DFT results

SiGe (Pmma, #51); LDA; computed E_g^dir 0.594 eV
NbAsS (Immm, #71); r²SCAN (remark: without LO-TO splitting); highest Γ-point phonon frequency 313 1/cm
Al3B2P3As2 (R3m); GGA-PBEsol; hole conductivity effective mass (directional harmonic mean) 0.341 m₀; Voigt–Reuss–Hill shear modulus 55.71 GPa; Young's modulus (Voigt–Reuss–Hill average) 140.0 GPa; second-order elastic constant C11 168.0 GPa; second-order elastic constant C12 50.16 GPa
MgCu2SiS3Se (Cm, #8); GGA-PBEsol; volume 19 Å³/atom
CdSiF6 (Fm-3m, #225); SevenNet-0 (machine-learned potential); volume 15 Å³/atom
HfAuCuIn (F-43m, #216); r²SCAN; volume 18 Å³/atom
SrLaAg2Sb2 (P-3m1, #164); GGA-PBEsol; volume 27 Å³/atom
wurtzite BeO (P63mc, #186), at 2 GPa; r²SCAN; computed band gap 8.6 eV; vs lab value: BeO (P63mc) at ambient pressure: band gap 10.6 eV
NaIn2GaI4 (P2/m, #10), -0.75% uniaxial strain along [001]; GGA-PBEsol; E_strained − E_unstrained 0.086 meV/atom; uniaxial stress (+ tensile, − compressive) -0.101 GPa
InAl5N4P2 (R3); PET-OMat-S (machine-learned potential); E_form -0.8 eV per atom
Ag2PtCu2Al3 (Cmm2); GGA-PBEsol; computed band gap 0.0 eV
Y2ScInN4 (P4/mmm), -1.5% biaxial strain in the (001) plane; r²SCAN; cell length a 4.693 angstrom; c-axis length 4.785 angstrom; D_calc 6.202 g/cm³; mean nearest-neighbour distance 2.346 angstrom; shortest center-to-vertex distance in the In coordination polyhedron 2.346 angstrom; d_max from In to its first coordination shell 2.392 angstrom
Sr4Sc4In3Ga (I4mm, #107), +1% uniaxial strain along [110]; HISS; volume 32 Å³/atom
KBaAs (F-43m, #216); HSE06; computed band gap 1.6 eV
YLaSi2 (Amm2, #38); GGA-PBEsol; N(E) within ~0.2 eV of E_F 0.739 states/eV per atom; mean magnitude of the group velocity on the Fermi surface 2.980 10⁵ m/s; Voigt–Reuss–Hill shear modulus 51.48 GPa; Young's modulus (Voigt–Reuss–Hill average) 127.8 GPa; orientationally averaged unscreened plasma frequency 3.169 eV; mean ρ_0 × λ over crystal directions 19.19 10⁻¹⁶ Ω m²
Y2VAu3 (R-3m); PET-OMat-S (machine-learned potential); E_form -0.4 eV per atom
Pb3FeNb2O9 (P-3m1, #164); GGA-PBEsol (remark: doubtful); magnetic moment per atom 0.3 μB/atom
Ba2MgS2Br2 (I4/mmm, #139), +1% biaxial strain in the (100) plane; HLE17; computed band gap 3.1 eV
Ga2AlNP2 (I-4m2, #119), +1.5% uniaxial strain along [001]; revPBE0; computed band gap 2.1 eV
Pt3Al (P-6m2, #187), on the lattice of Au3Al; GGA-PBEsol; ρ × λ parallel to the c axis 16.39 10⁻¹⁶ Ω m²
Sc3InN4 (Cmmm, #65), +1.5% biaxial strain in the (001) plane; GGA-PBEsol; computed band gap 0.7 eV
In4P3As (P-43m, #215); GFN1-xTB (tight binding); volume 27 Å³/atom
FeO (Cmcm, #63); GGA-PBEsol; volume 11 Å³/atom; vs lab value: FeO (R-3m): volume 10.07 Å³/atom (8 K, diffraction)
chalcopyrite AgAlSe2 (I-42d, #122), -2% uniaxial strain along [100]; GGA-PBEsol; E_strained − E_unstrained 1.043 meV/atom; uniaxial stress (+ tensile, − compressive) -0.678 GPa